CoPt8 (I4/mmm, no. 139) / PBEsol / cell volume per atom: 14.6 A^3/atom
GeSi3 (Cm, no. 8) / HISS / cell volume per atom: 20.5 A^3/atom
stannite Cu2HgSiTe4 (I-42m, no. 121), biaxial ε_∥ = +2%, (110) plane / HSE06 / cell volume per atom: 29.0 A^3/atom
MoRu2Cu (P4/mmm, no. 123) / PET-OMat-S (machine-learned potential) / cell volume per atom: 13.9 A^3/atom
Ag3TaSe4 (P-43m, no. 215) / r²SCAN / cell volume per atom: 30.2 A^3/atom
EuGe2-type BaSi2, ε_[11-20] = -1.6%, uniaxial / r2SCAN+SOC / cell volume per atom: 25.4 A^3/atom [measured: unstrained BaSi2 (P-3m1): volume = 25.20 Å³/atom (diffraction)]
Sr2Au2CoO2S2 (I4/mmm, no. 139) / HSE06 (remark: doubtful) / cell volume per atom: 17.2 A^3/atom
SrBO3 (P1) / PBEsol / cell volume per atom: 13.5 A^3/atom
GaTeH (P1, no. 1) / vdW-DF-cx / cell volume per atom: 26.9 A^3/atom
GaAlN2 (R3m, no. 160), ε_[11-20] = +1%, uniaxial / r²SCAN / cell volume per atom: 11.0 A^3/atom
chalcopyrite CuGaTe2 (I-42d, no. 122) / PBEsol+D3(BJ) / cell volume per atom: 25.9 A^3/atom
Cs2H2STe (Pm, no. 6) / PET-MAD-S 1.6 (machine-learned potential) / cell volume per atom: 35.4 A^3/atom